Computed values

When ordered Ga0.75Al0.25N (Cm) is calculated with r²SCAN, the calculated E_g is 2.67 eV. In experiments on Ga0.75Al0.25N (alloy, P63mc), the band gap is 3.95 eV (film, 106 nm, 300 K, spectroscopic ellipsometry).

We ran HSE06+D3(BJ) on ordered Zr0.5Ti0.5O2 (Pmn21) and found that its calculated E_g is 4.99 eV. Experimentally, Zr0.5Ti0.5O2 (alloy, Pbcn) has a band gap of 3.65 eV (diffuse reflectance at room temperature).